Simulation summary

compound  space group  system  theory  remark  result  measured
CuInW2O8  P2  -  LAK  -  calculated smallest valence-to-conduction band gap at the same k-point 0.836 eV  -
NiO (nickel monoxide)  P4/nmm  -  LDA  -  atomic volume 10 Å3/atom  NiO (Fm-3m): volume 9.12 Å³/atom (diffraction)
ordered Ba0.5Sr0.5Ga4  C2/m  [100] axis strained by +2%, remaining dimensions unchanged  PBE  -  DOS within ~0.2 eV of EF 0.249 states/eV per atom; strain energy 2.008 meV atom⁻¹; tension-positive uniaxial stress 1.461 GPa  -
CaGa2  P6/mmm  -  MS2  -  total DOS at the Fermi energy 0.418 states/eV per atom; average vF 7.335 10⁵ m/s  -
RuAl (ruthenium monoaluminide)  P213  -  PET-MAD-S 1.6 (machine-learned potential)  -  lowest zone-center optical phonon frequency (negative if imaginary) 107.1 cm^-1  -
Hg2PbP2  Cmcm  -  PBEsol  -  density 9.599 g cm⁻³; average nearest-neighbor distance 2.571 Å; cell length a 3.229 Å; b-axis length 13.18 Å; cell parameter along the c axis 10.90 Å  -
HfMoN2  P-6m2  -  LDA  doubtful  average vF 2.764 10⁵ m/s  -
In2AlN3  P-3m1  under uniaxial strain of +2.4% in the [11-20] direction  WC  -  calculated Eg 0.8 eV  -
CsCu2Cl3  Cmcm  -  PBE  doubtful  hole eff. mass (directional harmonic avg.) 4.739 m_0  -
MoSe2 (molybdenum(IV) selenide)  -  atomically thin sheet, biaxial in-plane strain ε = -3%  HSE06  -  calculated Eg 2.0 eV  -
LaMnCu2  P4/mmm  -  PET-OMat-S (machine-learned potential)  not the ground state; without LO-TO splitting  highest Γ-point phonon frequency 190 cm^-1  -
CdI2-type silicon(IV) sulfide  P-3m1  -  PET-OMAD-S (machine-learned potential)  doubtful: it includes the strain energy of another functional's geometry  energy relative to the Ibam phase 14.20 meV atom⁻¹  -
anatase-type zirconium oxide  -  -1% (001) biaxial strain  PBEsol  -  lowest zone-center optical phonon frequency (negative if imaginary) 109.9 cm^-1; ε∞ (isotropic average) 4.466; polarization-averaged long-wavelength refractive index 2.113; optical anisotropy Δn (ne − no) -0.051  unstrained ZrO2 (baddeleyite, P21/c): size of the birefringence 0.07 (greatest minus least index); unstrained ZrO2 (phase not stated): electronic permittivity 4.8 (refractive index squared), refractive index 2.2 (average index)
high quartz (silicon dioxide)  -  under uniaxial strain of -0.75% in the [1-100] direction  HSE06@PBE  -  calculated smallest valence-to-conduction band gap at the same k-point 7.627 eV  unstrained SiO2 (P42/mnm): optical gap 8.75 eV (single crystal, 290 K, optical absorption threshold)
Si5Ge3  P-43m  -  HSE06  -  calculated Eg 1.0 eV  -
B6N5P  P-6m2  -  GFN1-xTB (tight binding)  -  VRH shear modulus G 54.16 GPa; VRH Young's modulus 141.1 GPa; C11 660.9 GPa; C12 314.7 GPa; C13 5.20 GPa; C33 16.96 GPa  -